Calculated properties

Q: What does r²SCAN give for Cr2CoRu [Pmmm]?
A: The cell volume per atom is 12.8 Å^3/atom.

Q: What does r²SCAN give for the La-Cu-Sn compound LaCuSn3 [Cmmm]?
A: The cell volume per atom is 25.4 Å^3/atom.

Q: What does r²SCAN+U give for orthorhombic NdNiO3?
A: The cell volume per atom is 11.2 Å^3/atom.
In the lab, NdNiO3 (Pnma) shows a volume of 11.02 Å³/atom (diffraction).

Task: estimate the r²SCAN+rVV10 result for MnTiTe4 [P2/m].
Answer: cell volume per atom 27.2 Å^3/atom

Task: estimate the r²SCAN+rVV10 result for ruthenium palladium antimonide (RuPdSb6) [C2/m].
Answer: cell volume per atom 25.4 Å^3/atom

Task: estimate the r²SCAN result for SrCu6P2 [P4/mmm].
Answer: cell volume per atom 15.1 Å^3/atom

Task: estimate the r²SCAN result for magnesium nickel germanide (Mg2Ni2Ge) [Immm].
Answer: cell volume per atom 15.1 Å^3/atom

Task: estimate the r²SCAN result for Pd5TlP [P4/mmm].
Answer: cell volume per atom 15.9 Å^3/atom

Q: What does r²SCAN+rVV10 give for potassium thallium osmium bromide (KTl2OsBr8) [P2/m]?
A: The cell volume per atom is 32.7 Å^3/atom.

Q: What does r²SCAN+rVV10 give for C11H17N5O [P-1]?
A: The cell volume per atom is 8.1 Å^3/atom.

Q: What does r²SCAN give for NdBe13 [Fm-3c]?
A: The cell volume per atom is 9.8 Å^3/atom.

Q: What does r²SCAN+rVV10 give for C13H17NO [P2_1]?
A: The cell volume per atom is 8.3 Å^3/atom.

Q: What does r²SCAN+U+rVV10 give for indium titanium tin iodide (InTiSnI6) [C2]?
A: The cell volume per atom is 40.9 Å^3/atom.

Q: What does r²SCAN give for the Sc-Ti-Ga compound ScTiGa2 [P4/mmm]?
A: The cell volume per atom is 17.2 Å^3/atom.

Q: What does r²SCAN+rVV10 give for potassium plutonium hafnium telluride (K4Pu3HfTe8) [R-3m]?
A: The cell volume per atom is 35.4 Å^3/atom.

Task: estimate the r²SCAN result for Ce2EuS2F4 [I4/mmm].
Answer: cell volume per atom 17.7 Å^3/atom